First-principles data

[r²SCAN] Sc2SiSe (Cmcm): DOS within ~0.2 eV of E_F = 0.449 states/eV per atom
[PBEsol] Fe3Co2Ni (P-3m1): DOS within ~0.2 eV of E_F = 1.222 states/eV per atom, spin polarization near E_F = -76.74 %, highest spin magnetic moment among all atomic sites = 2.660 μ_B
[r²SCAN] ilmenite-type LiNbO3 (R-3), +1.5% uniaxial strain along [1-100]: average volume per atom = 11.1 A^3/atom [observed: unstrained LiNbO3 (R-3): volume = 11.26 Å³/atom (diffraction)]
[r²SCAN-L] Ba2MnMoO6 (Fm-3m), at 10 gigapascals: net magnetization = 0.43 μ_B/atom
[vdW-DF2] YCu2O4 (I4_1/a), ε_biax = +1.5% in the (001) plane: net magnetization = 0.13 μ_B/atom
[r²SCAN] Pb2SnZrO6 (P4/mmm): average electron effective mass = 0.30 m0
[r²SCAN] MgAl2Se4 (Ima2), C2 order: average volume per atom = 25.1 A^3/atom
[BEEF-vdW] Sc3IrRhPb (P4mm) (remark: doubtful: it includes the strain energy of another functional's geometry): relative energy vs. the I4/mmm ordering with 100% heteroatomic pairs = 7.024 meV/atom
[r²SCAN] GaAl4BP6 (Cm), +3% axial strain along [010] at fixed cross-section: average nearest-neighbor distance = 2.255 Å, shortest bond length from P to its first coordination sphere = 1.997 Å, first-shell P bond distance (max.) = 2.439 Å
[r²SCAN] Na2BeGeSb2 (P3m1): average volume per atom = 25.8 A^3/atom
[rVV10] C6H14P4O4Te2 (P-1), +2.4% biaxial strain in the (001) plane: length of lattice vector a = 6.073 Å, b = 7.786 Å, lattice constant c = 9.969 Å, volumetric mass density = 2.078 g/cm³, average nearest-neighbor distance = 1.371 Å, shortest bond length from Te to its first coordination sphere = 2.050 Å
[HSE06] Ir2Rh4Al3Ga3 (Pmmm), under uniaxial strain of +0.8% in the [100] direction: strain energy = 0.857 meV/atom, tension-positive uniaxial stress = 2.209 GPa
[r²SCAN+SOC] PbSnMgSe3 (I4mm): hole conductivity effective mass (directional harmonic mean) = 0.161 m0
[optB86b-vdW] carbon dioxide (P4_2/mnm): average volume per atom = 14.0 A^3/atom [observed: CO2 (Pa-3): volume = 14.82 Å³/atom (150 K, diffraction)]
[PBEsol] In6Al2Sb3As5 (R3m): average volume per atom = 29.2 A^3/atom
[PET-MAD-S 1.6 (machine-learned potential)] ZnInAsS (R3m): average volume per atom = 24.3 A^3/atom